Crystal & Symmetry & Case & Functional & Calculated energy gap [eV] & experiment \\
\hline
BiMg & P-3m1, trigonal & - & r²SCAN & 0.00 & - \\
ThNF & P4/nmm & - & HSE & 4.04 & ThNF (R-3m): band gap 3.0 eV (approximate experimental value) \\
Ba$_{2}$O$_{6}$PbZr & R-3, rhombohedral & - & HSE & 3.77 & - \\
Ba$_{3}$Bi$_{2}$O$_{9}$Th & Cc, monoclinic & non-spin-polarized & r²SCAN & 1.24 & - \\
B$_{2}$F$_{7}$Rb & P2/c, monoclinic & - & r2SCAN+rVV10 & 8.80 & - \\
AuLuO$_{2}$ & R-3m, rhombohedral & - & HSE & 3.47 & - \\
BiTaO4 & C2221 & - & HSE & 4.49 & BiTaO4 (phase not stated): band gap 2.6 eV \\
F$_{3}$OTa & Cmcm, orthorhombic & - & HSE & 4.82 & - \\
Br$_{2}$InOSc & Cmcm, orthorhombic & - & HSE & 2.79 & - \\
CeTh2O6 & P-3m1 & - & HSE & 3.58 & - \\
ScBr3 & P-31m & - & r2SCAN+D4 & 3.33 & ScBr3 (R-3): optical gap 3.5 eV (p to d band edge, approximate, optical absorption) \\
Lu7Pd2Te2 & Imm2 & - & r2SCAN+rVV10 & 0.00 & - \\